At the rev-vdW-DF2 level, trigonal PbSi$_2$C$_2$Sn [P3m1] (-1.5% biaxial strain parallel to (0001)) shows a cell parameter a of 3.108 angstrom, a cell parameter along the c axis of 11.76 angstrom, a crystal density of 6.857 g/cc, an average nearest-neighbour interatomic distance of 2.105 angstrom, a min. Pb–1NN distance of 2.812 angstrom and a distance from Pb to its farthest first-shell neighbor of 3.108 angstrom.

According to r2SCAN, cubic Cu$_2$Mn$_2$OF$_6$ [Fd$\bar{3}$m] has a largest local magnetic moment (spin contribution) of 4.400 μ_B.

According to PBE+D2, zinc-blende gallium(III) arsenide has an average volume per atom of 22.3 Å³ per atom. Measurements on it find a volume of 22.59 Å³/atom (diffraction).

At the GFN1-xTB (tight binding) level, monoclinic WMoS$_2$Se$_2$ [Pm] (+1% biaxial strain parallel to (001)) (remark: doubtful: it relaxed to a cell whose proportions differ from the given one's by over 8%) shows a strain energy per atom of 2.160 meV atom⁻¹ and an avg. in-plane stress (+ = tension) of 1.854 GPa.

At the LDA level, trigonal InGaPSb [P3m1] (-2.4% biaxial strain parallel to (0001)) shows an average volume per atom of 25.3 Å³ per atom.

According to PBE0@PBE, CdMg3S4 [P3m1] has a calculated energy gap of 4.00 eV.

At the PBEsol level, rhombohedral AgCrS$_2$ (silver chromium disulfide) [R3m] (-3% biaxial strain parallel to (0001)) shows an out-of-plane strain normal to (0001) of 2.451 %.

At the PW91 level, monoclinic ScAlO$_3$ (scandium aluminate) [C2/c] shows a direction-averaged hole mass m$_h$ (harmonic mean) of 0.945 m₀ and a total-energy difference E − E_R$\bar{3}$c of -0.10 meV atom⁻¹.